When CdTeMoO6 (P-421m, no. 113) (-1.2% biaxial strain in the (001) plane) is calculated with HSE06@PBE, the theoretical smallest direct gap is 4.649 eV. In the lab, unstrained CdTeMoO6 (tetragonal, P-421m) shows a band gap of 3.59 eV. We ran r2SCAN on CdSnO3 (cadmium metastannate) (Cm, no. 8) and found that its theoretical smallest direct gap is 0.543 eV. In the lab, CdSnO3 (Pnma) shows a band gap of 3.0 eV (powder).